Formula  Symmetry  System  Theory  Remark  Result  experiment
SnInMg2Sr  No. 107  -  DFT-r2SCAN  -  DOS within ~0.2 eV of E_F 0.234 states/eV per atom  -
copper aluminum disulfide  No. 166  -  DFT-PBEsol  -  volume 18.2 Å³/atom  CuAlS2 (I-42d): volume = 18.38 Å³/atom (diffraction)
Cs2MgH4  I4/mmm  -0.8% uniaxial strain along [100]  DFT-HSE06  -  calculated band gap 3.95 eV  -
NaK3Cs2H4F2  No. 5  (001) plane strained biaxially by +0.5%  r²SCAN+SOC  -  volume 23.5 Å³/atom  -
Zn2HgSeTe2  No. 44  uniaxial [010] strain of +0.5%  DFT-PBEsol  -  lowest optical-branch frequency at the BZ center (negative for an imaginary mode) 28.84 1/cm  -
RbCaH2F  P4/mmm  +1.6% uniaxial strain along [100]  DFT-r2SCAN  -  lowest optical-branch frequency at the BZ center (negative for an imaginary mode) 65.59 1/cm; ⟨ε_∞⟩ 2.635; long-wavelength refractive index n_∞ averaged over polarisation directions 1.623  -
ordered Mo0.25W0.75S3  No. 75  -  DFT (LDA)  -  calculated band gap 1.05 eV  -
niobium diarsenide  No. 12  +1.5% biaxial strain in (001), no Poisson relaxation  PET-OMat-S+D3(BJ) (machine-learned potential)  without LO-TO splitting  highest Γ-point phonon frequency 265 1/cm  unstrained NbAs2 (monoclinic, C2/m): highest zone-centre phonon = 300 cm⁻¹ (single crystal, 10 K, polarized Raman scattering)